Simulation summary

PBE run on Ir3Ni3GeSi2 (P-6), -2.25% equibiaxial strain in (0001) finished: mean atomic volume = 12.6 A^3/atom
MACE-MPA-0+D3(BJ) (machine-learned potential) run on Sc3In2N5 (R-3m) finished: mean atomic volume = 11.7 A^3/atom
PBE run on Ge2STe (Pm), +0.8% biaxial strain in the (001) plane finished: mean atomic volume = 26.4 A^3/atom
r²SCAN run on fcc gold finished: mean atomic volume = 17.6 A^3/atom [observed: volume 16.96 Å³/atom (diffraction)]
MACE-MPA-0 (machine-learned potential) run on La2RuNiO6 (P4/mmm) finished: mean atomic volume = 12.3 A^3/atom [observed: La2RuNiO6 (P21/c): volume 12.25 Å³/atom (diffraction)]
PBE run on InGaN2 (P-4m2) finished: mean atomic volume = 13.8 A^3/atom
PBEsol run on La2Co2O3Se2 (I4/mmm), ferromagnetic finished: mean atomic volume = 16.0 A^3/atom [observed: La2Co2O3Se2 (I4/mmm): volume 16.95 Å³/atom (diffraction)]
PET-OMAD-S (machine-learned potential) run on WMoO6 (Cmm2), [001] axis strained uniaxially by -3% finished: mean atomic volume = 13.9 A^3/atom
PBEsol run on RuTiCN (P63mc) finished: mean atomic volume = 10.1 A^3/atom
r²SCAN run on iron (I4/mmm) finished: mean atomic volume = 11.4 A^3/atom [observed: Fe (Im-3m): volume 11.70 Å³/atom (8 K, diffraction)]
CHGNet 0.3.0 (machine-learned potential) run on Th2SbN2 (I4/mmm) finished: mean atomic volume = 22.7 A^3/atom [observed: volume 22.25 Å³/atom (diffraction)]
r²SCAN run on HfZr3O8 (P-4m2), -0.8% equibiaxial strain in (001) finished: mean atomic volume = 11.1 A^3/atom
SevenNet-l3i5 (machine-learned potential) run on Hf4ZrO10 (C2/m) finished: mean atomic volume = 11.0 A^3/atom
PET-OMAD-S (machine-learned potential) run on MgAl2S2Se2 (I41md), +1.2% equibiaxial strain in (001) finished: mean atomic volume = 20.4 A^3/atom
PBE run on CoPt2NiSi4 (Pm), [001] axis strained uniaxially by -3% finished: mean atomic volume = 13.5 A^3/atom
PW91 run on MnTaO2S2 (Pm), at 8 GPa (remark: doubtful) finished: mean atomic volume = 14.4 A^3/atom
PET-OMAD-S (machine-learned potential) run on Ta2WCN2 (Amm2), [010] axis strained uniaxially by -3% finished: mean atomic volume = 11.1 A^3/atom
GFN1-xTB (tight binding) run on SnSi7C8 (Cm), under 6 GPa finished: mean atomic volume = 11.2 A^3/atom
PET-OMat-S (machine-learned potential) run on RbAgO (I4/mmm) finished: mean atomic volume = 25.5 A^3/atom [observed: volume 23.74 Å³/atom (diffraction)]
PBE run on SrLaFe2O6 (P4/mmm), spins ferromagnetic finished: mean atomic volume = 11.6 A^3/atom
PET-OMat-S (machine-learned potential) run on RuCoNiSi6 (I4mm) finished: mean atomic volume = 13.8 A^3/atom
vdW-DF-cx run on Fe2PtNi (Pmmm) finished: mean atomic volume = 12.3 A^3/atom
PBE run on rocksalt magnesium oxide finished: mean atomic volume = 9.8 A^3/atom [observed: volume 9.35 Å³/atom (300 K, diffraction)]
LDA run on HfSnS2Se2 (P3m1), under 4 GPa finished: mean atomic volume = 21.0 A^3/atom